Calculated properties

When Ge2Si (P3m1) (+1% uniaxial strain along [11-20]) is calculated with Tersoff (force field), the average volume per atom is 21.8 Å^3/atom.
When VZrC₂ (R3̄m, rhombohedral) is calculated with GGA-PBEsol, the mean density of states in a window of roughly ±0.2 eV centred on E_F is 0.453 states/eV per atom and the mean carrier speed at the Fermi energy is 3.954 10⁵ m/s.
We ran PET-OMat-S (machine-learned potential) on CoLi₄F₇ (F4̄3m, cubic) (remark: doubtful: the cell is unstable against strain in DFT) and found that its bulk modulus K is 50 GPa.
When ScIn₅N₆ (P31m, trigonal) is calculated with PET-MAD-S 1.6 (machine-learned potential), the c44 is 49.41 GPa, the Poisson's ratio (Voigt–Reuss–Hill average) is 0.328, the aggregate compressional wave velocity V_P is 5.713 km s⁻¹, the polycrystalline shear wave velocity is 2.893 km s⁻¹ and the θ_D^el is 387.9 K.
When Ba₄Zn₂AsPBi₂ (Cm, monoclinic) (ε_biax = +3% in the (001) plane, all other strains zero) is calculated with PET-OMat-S+D3(BJ) (machine-learned potential), the strain energy per atom is 13.74 meV per atom and the mean in-plane stress σ_∥ (positive = tensile) is 2.056 GPa.
When ordered FeS₀.₅Se₀.₅ (P4/nmm, tetragonal) is calculated with rev-vdW-DF2 (remark: doubtful), the average volume per atom is 17.0 Å^3/atom.
We ran PET-OMat-S (machine-learned potential) on BaYAgCuO5 (P4mm) (+0.5% biaxial strain in the (001) plane) and found that its average volume per atom is 14.1 Å^3/atom.
We ran HSE on ordered Hg₀.₂₅Zn₀.₇₅O (P3m1, trigonal) and found that its computed band gap is 0.76 eV.
When orthorhombic lanthanum scandate (Pnma, orthorhombic) is calculated with GGA-PBE, the lattice constant a is 5.838 Å, the unit cell dimension b is 8.146 Å, the c lattice constant is 5.700 Å, the mass per unit volume is 5.682 g/cm^3, the average nearest-neighbor distance ⟨d_NN⟩ is 2.170 Å and the shortest La–neighbor distance in the first coordination shell is 2.390 Å. In experiments on LaScO3 (Pnma), a = 5.791, b = 8.095, c = 5.68 Å (diffraction, on the paper's own axes) and the density is 5.786 g/cm³ (perovskite, from unit-cell volume).
We ran PBE+D3(BJ) on GaN (P-6m2) and found that its mass per unit volume is 6.885 g/cm^3, its average nearest-neighbor distance ⟨d_NN⟩ is 2.166 Å, its lattice constant a is 2.955 Å, its c lattice constant is 2.670 Å and its shortest interatomic distance involving Ga is 2.166 Å. Measurements on GaN (P63mc) find a density of 6.1 g/cm³ (298 K).
We ran RPBE on O3-RuNaO₂ (under uniaxial strain of -4.5% in the [0001] direction) and found that its net magnetization is 0.25 μB per atom.
When Ni₂Pt (P3̄m1, trigonal) is calculated with GGA-PBEsol, the ΔE_f is 0.01 eV atom⁻¹.
When Mn2NiCuSb2 (R3m) (-1.6% uniaxial strain along [0001]) is calculated with GGA-PBEsol, the net magnetization is 1.42 μB per atom.
When ordered Si₀.₅Ge₀.₅ (Pmma, orthorhombic) (ε_biax = +1% in the (001) plane, all other strains zero) is calculated with GGA-PBE, the lowest zone-center optical phonon frequency (negative if imaginary) is 98.16 1/cm.
When Na2PdC2 (P-3m1) is calculated with DFT-LDA, the average volume per atom is 17.0 Å^3/atom.
When Cu₃Ba₂O₄Cl₂ (I4/mmm, tetragonal) is calculated with GGA-PBEsol, the mean density of states in a window of roughly ±0.4 eV centred on E_F is 0.294 states/eV per atom.